[r2SCAN meta-GGA] Cs2 Ge1 Hg1 Te6 Zn2 [C2/c]: bulk elastic modulus = 21 GPa
[r2SCAN meta-GGA] Na1 Sb1 [Pnma]: bulk elastic modulus = 17 GPa
[r²SCAN+rVV10] Ag3 F10 N1 O1 [P1]: bulk elastic modulus = 30 GPa
[r2SCAN meta-GGA] Al1 N3 O1 Si2 [P63/m]: bulk elastic modulus = 215 GPa
[r2SCAN meta-GGA] SiC (silicon carbide) [R-3]: bulk elastic modulus = 141 GPa [observed: SiC (3C zinc blende, F-43m): bulk modulus 237 GPa (powder XRD in diamond anvil cell)]
[r²SCAN+rVV10] Sr2CaPbSe4 [P4/mmm]: bulk elastic modulus = 50 GPa
[r²SCAN+U] Co1 K1 Ni2 O6 [C2/m]: bulk elastic modulus = 76 GPa
[r²SCAN+rVV10] Be6 Sn1 Te8 [P-42m]: bulk elastic modulus = 51 GPa
[r2SCAN meta-GGA] Ca6 O12 Pd3 Sr1 [P1]: bulk elastic modulus = 115 GPa
[r2SCAN meta-GGA] Hf6 Mg1 N8 [Fm-3m]: bulk elastic modulus = 256 GPa
[DFT (PBEsol)] LuSe (lutetium monoselenide) [P-6m2]: bulk elastic modulus = 87 GPa
[r2SCAN meta-GGA] PbLa4Ti4O15 [P-3c1]: bulk elastic modulus = 169 GPa
[r2SCAN meta-GGA] Al6 Ca2 Cu3 Zn8 [Cmcm]: bulk elastic modulus = 89 GPa
[r²SCAN+rVV10] Ir2 Se4 Zn1 [Fd-3m]: bulk elastic modulus = 105 GPa
[r2SCAN meta-GGA] tetragonal zircon bismuth orthovanadate: bulk elastic modulus = 125 GPa [observed: BiVO4 (C2/c): bulk modulus 150 GPa]
[r²SCAN+U] ilmenite-type NiMnO3 [R-3]: bulk elastic modulus = 206 GPa
[r2SCAN meta-GGA] Si10 Ta2 W3 [Cccm]: bulk elastic modulus = 218 GPa
[r²SCAN+U] Cu5 O8 Zn1 [I-4m2]: bulk elastic modulus = 183 GPa
[r2SCAN meta-GGA] Hf2 O16 Ta2 Zn1 Zr3 [P-1]: bulk elastic modulus = 206 GPa
[r2SCAN meta-GGA] Ba2 Ge1 Ir2 [Immm]: bulk elastic modulus = 64 GPa
[r2SCAN meta-GGA] Ge1 Mg6 O8 [Fm-3m]: bulk elastic modulus = 151 GPa
[r2SCAN meta-GGA] palmierite-type Ba3Nb2O8: bulk elastic modulus = 74 GPa
[r²SCAN+U] NiTa2O6 (nickel tantalate) [P321]: bulk elastic modulus = 200 GPa
[r2SCAN meta-GGA] Ir1 Pt1 Se3 Te1 [P2/m]: bulk elastic modulus = 71 GPa